Simulation summary

We ran WC on rhombohedral perovskite KNbO3 (-1.5% (11-20) biaxial strain) and found that its volume is 12.6 A^3/atom. Experiment gives unstrained KNbO3 (P4mm) a volume of 12.98 Å³/atom (diffraction). We ran HSE on Cs2MgCoAg2S4 [C222] and found that its largest local magnetic moment (spin contribution) is 2.560 μB and its median of the optical transition energies is 7.181 eV. We ran HSE06+D3 on C14H12Cl6Si2 [P-1] (under an applied pressure of 1.5 GPa) and found that its calculated minimum direct band gap is 5.134 eV. When intermetallic WMo2Ni [R-3m] (lattice parameters set to NbMo2Ni values) is calculated with optB88-vdW, the electronic DOS in a window of about ±0.2 eV centered on the Fermi energy is 0.974 states/eV per atom and the avg. Fermi velocity vF is 4.168 10⁵ m/s.